Sc6WO12 (R-3): theory against experiment

Lattice constant a. Experiment gives 9.326 Å (diffraction), 9.21 Å and 9.321 Å (diffraction). Calculations give 9.269 Å with r2SCAN and 9.235 Å with HSE06.

Lattice constant c. Experiment gives 8.82 Å (diffraction) and 8.73 Å. Calculations give 8.716 Å with HSE06 and 8.753 Å with r2SCAN.

Formation energy. Measurements give -6577.2 kJ/mol, or -3.5878 eV/atom (formation enthalpy). Calculations give -3.385 eV/atom with PBEsol, -3.664 eV/atom with SCAN+rVV10, -3.422 eV/atom with MS1, -3.618 eV/atom with r2SCAN+rVV10, -3.661 eV/atom with vdW-DF2, -3.611 eV/atom with r2SCAN+D3(BJ), -3.56 eV/atom with r2SCAN and -3.413 eV/atom with HSE06.

Volume. Experiment gives 11.64 Å³/atom (diffraction). Calculations give 11.32 Å³/atom with PET-MAD-S 1.6 (machine-learned potential), 11.33 Å³/atom with r2SCAN, 11.22 Å³/atom with HISS, 11.6 Å³/atom with MS1, 11.74 Å³/atom with MACE-MPA-0 (machine-learned potential), 11.45 Å³/atom with PET-OMat-S+D3(BJ) (machine-learned potential), 11.69 Å³/atom with SevenNet-0 (machine-learned potential), 11.18 Å³/atom with PBEsol, 10.99 Å³/atom with PET-OMAD-S+D3(BJ) (machine-learned potential), 10.9 Å³/atom with LDA, 12.1 Å³/atom with vdW-DF2, 11.24 Å³/atom with r2SCAN+rVV10, 11.2 Å³/atom with PET-OMAD-S (machine-learned potential) and 11.29 Å³/atom with HSE06.